GGA-PBE gives Er1 Fe10 Ge2 (space group P4/nmm) a unit-cell parameter a of 8.358 Å and a cell length c of 4.861 Å.
GGA-PBEsol predicts that C3 Ge1 Si4 (space group Pm) (+2% equibiaxial strain in (001)) has a unit-cell parameter a of 5.516 Å, a unit cell dimension b of 3.250 Å, a cell length c of 5.718 Å, a ρ of 3.580 g/cm^3, a mean nearest-neighbour distance of 1.967 Å and a shortest Si–X distance (X in the first shell) of 1.865 Å.
rev-vdW-DF2 gives Cd1 Se2 Si1 (space group P-6m2) (-3% [0001] uniaxial strain) a unit-cell parameter a of 4.446 Å, a cell length c of 12.19 Å, a ρ of 4.751 g/cm^3, a mean nearest-neighbour distance of 2.517 Å, a shortest Cd–X distance (X in the first shell) of 2.702 Å and a largest Cd–ligand distance in the first coordination shell of 2.749 Å.
r²SCAN predicts that Pb2MoO5 (space group C2/m) (-2% uniaxial strain along [010]) has a unit-cell parameter a of 14.36 Å, a unit cell dimension b of 5.705 Å, a cell length c of 7.372 Å, a ρ of 7.069 g/cm^3, a mean nearest-neighbour distance of 1.973 Å and a shortest O–X distance (X in the first shell) of 1.765 Å. Experimentally, Pb2MoO5 (C2/m) has a = 14.222, b = 5.785, c = 7.326 Å (single crystal, single-crystal X-ray diffraction, on the paper's own axes). Experimentally, unstrained Pb2MoO5 (C2/m) has a density of 7.1 g/cm³ (single crystal).
GGA-PBE gives Hg1 Ni1 Sn4 (space group P4/mmm) (at p = 6 GPa) a unit-cell parameter a of 4.490 Å, a cell length c of 6.904 Å, a ρ of 8.758 g/cm^3, a mean nearest-neighbour distance of 2.751 Å and an average nearest-neighbor distance at the 9-coordinate Sn site of 3.008 Å.
GGA-PBEsol gives NbMoTiVSi4 (space group Pmm2) (+2.4% biaxial strain in the (010) plane) a unit-cell parameter a of 3.159 Å, a unit cell dimension b of 7.674 Å, a cell length c of 4.868 Å, a ρ of 5.628 g/cm^3, a mean nearest-neighbour distance of 2.548 Å and a shortest Si–X distance (X in the first shell) of 2.504 Å.
PBE+U predicts that GdIr4C4 (space group P42/n) has a unit-cell parameter a of 7.446 Å and a cell length c of 4.171 Å.
GGA-PBEsol predicts that O4 Ta1 Y1 (space group P-4m2) (at p = 4.5 GPa) has a unit-cell parameter a of 3.534 Å, a cell length c of 5.273 Å, a ρ of 8.420 g/cm^3, a mean nearest-neighbour distance of 2.095 Å and an average nearest-neighbor distance at the 4-coordinate Y site of 2.167 Å. When O4 Ta1 Y1 (phase not stated) at ambient pressure is measured, the density is 7.5 g/cm³ (Nb-activated phosphor).